First-principles data

With DFT (PBEsol), we obtain for Ti$_{4}$AlSi$_{3}$ [I4/mmm] a length of lattice vector a of 5.446 Å and a lattice parameter c of 7.732 Å.
With r2SCAN meta-GGA, we obtain for a slab cut parallel to the (110) plane of LiAlF$_{4}$ (ca. 9 Å thick, outermost fluorine exchanged for chlorine) a valence band maximum below the vacuum level of 8.55 eV.
Calculations on the neutral V$_\text{O}$ defect (next to 2 W) in WO$_{3}$ [P4/nmm] (W-rich case, periodic cell with 32 atoms) with DFT (PBE) yield a defect formation enthalpy ΔH$_{f}$ of 0.77 eV.
Calculations on the (10-10) surface of La2Sn [P63/mmc] (4.9 Å film) with DFT (PBE) yield a specific surface energy of 0.84 J/m².
With DFT (PBEsol), we obtain for Rb$_{4}$MoSe$_{4}$ [P$\bar{4}$3m] a net magnetization of 0.22 μB per atom.
Calculations on a (111) film of AuAg3 (about 10 Å thick, with Cd for the outermost Ag) with DFT (PBE) (remark: doubtful) yield a mean density of states in a window of roughly ±0.2 eV centred on E$_{F}$ of 0.234 states/eV per atom.
Calculations on the (010) surface of InGaN$_{2}$ [Cm] (8.4 Å slab) with PET-OMat-S (machine-learned potential) yield a specific surface energy of 1.33 J/m².
In experiments on GaP0.2As0.8 (alloy, F-43m), the band gap is 1.67 eV (polycrystal, 1e+17 carriers per cm³, 300 K, direct, electroreflectance). Calculations on the neutral Ga$_\text{As}$ defect (site 1 of 2) in Ga$_{5}$PAs$_{4}$ [Cm] (supercell of 30 atoms) with r²SCAN+D4 yield a computed largest gap near E$_{F}$ of 0.796 eV and a computed ε(lowest unoccupied) − ε(highest occupied) of 0.000 eV.
With r²SCAN+D4, we obtain for a 2D sheet of Bi2Te3-type In$_{2}$Te$_{3}$ (3 layers thick) a mean density of states in a window of roughly ±0.2 eV centred on E$_{F}$ of 0.258 states/eV per atom.
Calculations on the Cu$_\text{Mn}$ defect in Mg$_{3}$MnO$_{4}$ [Pm$\bar{3}$m] (1 out of 4) with DFT-LDA yield a total spin magnetic moment of the cell of 4 Bohr magnetons and a maximum site-projected spin moment of 4.567 Bohr magnetons.
With r2SCAN meta-GGA, we obtain for the neutral V$_\text{Cd}$ defect (next to 4 Se) in Cd$_{3}$SSe$_{2}$ [I$\bar{4}$m2] (supercell of 30 atoms) a mean radial displacement of the defect's first coordination shell (positive outward) of -0.209 Å and a greatest distance moved by any host atom of 0.215 Å.
With DFT-LDA, we obtain for Mg3ZnSe3Te [P1] a Zn$_{4}$Se$_{3}$Te–Mg$_{4}$Se$_{3}$Te mixing energy (Cm endmembers as reference) of 0.456 meV atom⁻¹.
With DFT (PBEsol), we obtain for the (110) surface of cubic BAs [F$\bar{4}$3m] (5.1 Å slab) a work function φ of 5.54 eV.
Calculations on the P$_\text{S}$ defect (site 1 of 2) in Al$_{2}$SeS [R3m] (1 out of 8) with PBE+D3(BJ) yield a length of lattice vector a of 3.663 Å, a lattice parameter c of 47.06 Å, an avg. dopant–NN distance (3 neighbors) of 2.321 Å and a relative variation of the volume per atom of -0.459 %.
Calculations on the neutral V$_\text{O}$ defect (next to 1 O, 2 Si and 1 Sn) in SnGeSi$_{2}$O$_{8}$ [Cmmm] (supercell of 24 atoms) with DFT (PBEsol) yield a mean radial displacement of the defect's first coordination shell (positive outward) of -0.217 Å and a greatest distance moved by any host atom of 0.804 Å.
Calculations on the Ge$_\text{As}$ defect in GaAlAsP [I2$_{1}$2$_{1}$2$_{1}$] (1 out of 8) with HSE06 hybrid DFT yield a computed largest gap near E$_{F}$ of 1.464 eV, a computed ε(lowest unoccupied) − ε(highest occupied) of 0.000 eV and a maximum site-projected spin moment of 0.169 Bohr magnetons.
With r2SCAN meta-GGA, we obtain for TiGeSi$_{2}$O$_{8}$ [C2] a ρ of 2.666 g cm⁻³, a mean NN distance of 1.645 Å, a length of lattice vector a of 7.293 Å, a b lattice parameter of 7.278 Å, a lattice parameter c of 7.151 Å and a β (conventional cell) of 90.88 deg.
With DFT (PBEsol), we obtain for the neutral H$_\text{i}$ defect in Ruddlesden–Popper Ba$_{3}$Zr$_{2}$O$_{7}$ (supercell of 24 atoms) a greatest distance moved by any host atom of 0.225 Å.
Calculations on the neutral V$_\text{Nb}$ defect (next to 2 C and 4 N) in Ti$_{3}$Nb$_{2}$CN$_{4}$ [Cm] (30-atom cell, chemical potentials of the pure elements) with PET-OMat-S (machine-learned potential) yield a defect formation enthalpy ΔH$_{f}$ of 2.26 eV.
With PBE+D3(BJ), we obtain for the neutral Te$_\text{S}$ defect (site 3 of 3) in Nb$_{2}$S$_{3}$Te [P3m1] (supercell of 24 atoms) a mean density of states in a window of roughly ±0.4 eV centred on E$_{F}$ of 0.710 states/eV per atom.
With DFT (PBEsol), we obtain for the neutral Vac$_\text{O}$ defect in rutile VO$_{2}$ (V-rich case, periodic cell with 24 atoms) a defect formation enthalpy ΔH$_{f}$ of 0.20 eV.
Calculations on the Br$_\text{S}$ defect (site 1 of 2) in a sheet of Hf$_{3}$S$_{4}$Se$_{2}$ (25% Br doping) with MS2 (remark: doubtful) yield a work function φ of 4.48 eV.
Calculations on a 2D sheet of PbBr$_{2}$ [P$\bar{3}$m1] (1 ML) with rev-vdW-DF2 yield a ΔH$_{f}$ of -1.08 eV atom⁻¹.
Experimentally, bulk Sc2O3 (Ia-3) has a band gap of 6.3 eV. Calculations on the (0001) surface of A-type Sc$_{2}$O$_{3}$ (22.2 Å slab) with DFT (PBEsol) yield a computed band-gap energy of 3.60 eV.
Calculations on a slab cut parallel to the (001) plane of TiAu$_{2}$ (ca. 13 Å thick, outermost gold exchanged for silver) with DFT (PBEsol) yield a mean NN distance of 2.792 Å, a vertical distance between the top and bottom atoms of 11.52 Å and a distance from a substituent to the closest unsubstituted atom of the slab of 2.861 Å.
Calculations on a 2D sheet of monoclinic GaTe (3 layers thick) with DFT-LDA yield an electron affinity χ of 4.06 eV.
With PBE+D3(BJ), we obtain for the Sn$_\text{Sb}$ defect in layered perovskite Cs$_{3}$Sb$_{2}$Br$_{9}$ (1 out of 4) (remark: doubtful: it includes the strain energy of another functional's geometry) a substitution energy of -0.16 eV.
With DFT (PBEsol), we obtain for a neutral Te vacancy in a sheet of WSeTe (36-atom cell, from the pure elements) (remark: doubtful: it includes the strain energy of another functional's geometry) a defect formation enthalpy ΔH$_{f}$ of 2.31 eV.
With r2SCAN meta-GGA, we obtain for the (100) surface of Al$_{5}$P$_{4}$As [Imm2] (5.8 Å slab) a specific surface energy of 1.07 J/m².
In experiments on bulk Ga2O3 (β, C2/m), the smallest direct gap is 4.9 eV (ARPES). Calculations on the (100) surface of beta-Ga2O3 [C2/m] (5.9 Å film) with DFT-LDA yield a computed direct gap E$_{g}$,dir of 2.367 eV.
Measurements on CdI2 (P63mc) find a smallest direct gap of 3.8 eV (at an unstated temperature, by optical reflectivity, on a single crystal). With r²SCAN+D3(BJ), we obtain for a 2D sheet of 6H-CdI$_{2}$ [P$\bar{3}$m1] (2 layers thick) a computed direct gap E$_{g}$,dir of 2.954 eV.
Calculations on the (11$\bar{2}$0) surface of CoCu [P$\bar{6}$m2] (8.6 Å slab) with RPBE yield a work function φ of 4.31 eV.